## RuVO4 [Cmmm, no. 65]
PBE results
electronic DOS in a window of about ±0.2 eV centered on the Fermi energy: 0.558 states/eV per atom

## paraelectric NbLiO3 [R-3c, no. 167], 5 GPa
PBEsol results
cell volume per atom: 10 Å^3/atom
lab value: NbLiO3 (R-3c) at ambient pressure: volume = 10.29 Å³/atom (diffraction)

## CoIrMn2 [C2/m, no. 12], biaxial ε_∥ = +2%, (001) plane
PBEsol results
remark: not the ground state
cell volume per atom: 12 Å^3/atom

## TiZrPbCaO6 [Pmm2, no. 25]
PBEsol results
remark: without LO-TO splitting
top zone-centre optical mode: 790 cm⁻¹

## Zn4CuMn3 [Im-3m, no. 229], biaxial ε_∥ = -1%, (111) plane
SevenNet-0 (machine-learned potential) results
cell volume per atom: 14 Å^3/atom

## NiCo2Fe3 [Cmmm, no. 65], biaxial ε_∥ = +2%, (001) plane
EAM (force field) results
remark: doubtful: it relaxed to a cell whose proportions differ from the given one's by over 8%
cell volume per atom: 12 Å^3/atom

## PbSi4C7 [P-6]
PBE+D3(BJ) results
remark: doubtful: the gap is so narrow that the bands may be inverted
hole effective mass (harmonic mean over directions): 0.107 m_e

## Ga4TeSeS2 [R3m, no. 160]
PBE+D3(BJ) results
formation energy per atom: -0.5 eV per atom

## NiCo2Si6 [I4/mmm, no. 139]
PBEsol results
cell volume per atom: 13 Å^3/atom

## ZnSiO3 [Imm2, no. 44], +2.4% biaxial strain in (100), no Poisson relaxation
PBEsol results
hole effective mass (harmonic mean over directions): 0.923 m_e
strain energy: 14.49 meV/atom
mean biaxial stress (tension positive): 10.83 GPa

## ScInAl2N4 [P2/m], +1.2% shear strain between [001] and [010]
PBEsol results
computed band gap E_g: 1.8 eV

## ordered Ga0.5Al0.5N [R3m, no. 160], biaxial ε_∥ = +1%, (11-20) plane
PBEsol results
remark: without LO-TO splitting
top zone-centre optical mode: 688 cm⁻¹

## cubic MoSrO3 [Pm-3m, no. 221]
PBE results
cell volume per atom: 13 Å^3/atom

## VTiTa2C4 [P2/m, no. 10], biaxial ε_∥ = +1%, (001) plane
PBEsol results
first-shell C bond distance (max.): 2.210 Å
strain perpendicular to the (001) plane: -0.618 %

## ordered WS1.5Se0.5, two-dimensional structure
LDA results
remark: doubtful
ionization potential: 5.6 eV

## Nb4BCO2 [P-3m1, no. 164]
PBEsol results
formation energy per atom: -1.2 eV per atom

## Zn6STe5 [Cm], +2% biaxial strain in the (010) plane
PET-MAD-S 1.6+D3(BJ) (machine-learned potential) results
cell volume per atom: 27 Å^3/atom

## ordered Cd0.25Zn0.75O [Pm, no. 6], -1% uniaxial deformation along [010]
HSE06@PBE results
computed band gap E_g: 1.9 eV
lab value: Cd0.25Zn0.75O (alloy, P63mc): band gap = 2.46 eV (film, near-band-edge luminescence)

## MgSiSb2O8 [Amm2, no. 38]
PBEsol results
formation energy per atom: -1.6 eV per atom

## Re3NbS4Se4 [Pm, no. 6]
LDA results
formation energy per atom: -0.7 eV per atom

## YP [Fm-3m, no. 225]
rev-vdW-DF2 results
electronic DOS in a window of about ±0.2 eV centered on the Fermi energy: 0.104 states/eV per atom
G_H: 63.20 GPa
isotropic Young's modulus in the Voigt–Reuss–Hill (VRH) scheme: 153.6 GPa
elastic stiffness coefficient c11: 214.9 GPa
elastic stiffness coefficient c12: 27.11 GPa
elastic stiffness coefficient c44: 48.24 GPa

## TiMg2GeO6 [R3, no. 146], -0.8% uniaxial deformation along [0001]
SCAN results
average electron effective mass: 1.52 m_e

## TiMoAlC [P-3m1], at 4 GPa
PBEsol results
remark: without LO-TO splitting
top zone-centre optical mode: 681 cm⁻¹

## SnSi2Ge3 [C2221]
PET-MAD-S 1.6 (machine-learned potential) results
longitudinal sound velocity v_l (polycrystalline): 5.111 km s⁻¹
polycrystalline transverse sound velocity: 2.939 km s⁻¹
Debye temperature Θ_D from the average sound velocity: 338.9 K